Calculated properties

Crystal & Space group & System & Theory & Remark & top zone-centre optical mode [cm-1] & experimental value \\
\hline
tetragonal Al$_{2}$GaInP$_{4}$ & P$\bar{4}$2m & - & PBEsol & without LO-TO splitting & 423 & - \\
omega-Ti & - & at 12 GPa & MEAM (force field) & without LO-TO splitting & 288 & - \\
zircon-type LuPO4 & I41/amd & at 12 GPa & PET-OMAD-S (machine-learned potential) & without LO-TO splitting & 1087 & LuPO4 (I41/amd) at ambient pressure: highest zone-centre phonon 1067 cm⁻¹ (295 K, micro-Raman) \\
B1 LiF & - & - & PBE & without LO-TO splitting & 271 & highest zone-centre phonon 305.2 cm⁻¹ \\
trigonal Al$_{3}$PAs$_{2}$ & P3m1 & - & GFN1-xTB (tight binding) & without LO-TO splitting & 408 & - \\
B2 AlIr & - & - & r2SCAN & without LO-TO splitting & 294 & - \\
orthorhombic MoWSi$_{4}$ & Cmmm & - & r2SCAN & without LO-TO splitting & 448 & - \\
zincblende GaAs & F$\bar{4}$3m & +1.2% uniaxial strain along [110] & PBEsol & without LO-TO splitting & 267 & unstrained GaAs (F-43m): highest zone-centre phonon 267.5 cm⁻¹ (zone-centre TO phonon) \\
α-Sc & - & at 2 GPa & PBEsol & without LO-TO splitting & 248 & Sc (P63/mmc) at ambient pressure: highest zone-centre phonon 230.5 cm⁻¹ (inelastic neutron scattering) \\
cubic FeNbSb & F$\bar{4}$3m & - & PBEsol & without LO-TO splitting & 271 & - \\
YScInN3 & I4mm & - & PET-MAD-S 1.6 (machine-learned potential) & without LO-TO splitting & 587 & - \\
VTaCN & P-6m2 & - & SevenNet-0 (machine-learned potential) & without LO-TO splitting & 478 & - \\
cubic Cu$_{3}$Pt & Pm$\bar{3}$m & +0.75% biaxial strain in the (111) plane & PBEsol & without LO-TO splitting & 238 & - \\
trigonal ZnCdMgTe$_{3}$ & P3m1 & - & PET-OMAD-S (machine-learned potential) & without LO-TO splitting & 262 & - \\
tetragonal Cd$_{2}$SrSi$_{2}$ & I4/mmm & - & PBEsol & without LO-TO splitting & 418 & - \\
ScAuO2 & P63/mmc & - & PBEsol & without LO-TO splitting & 694 & - \\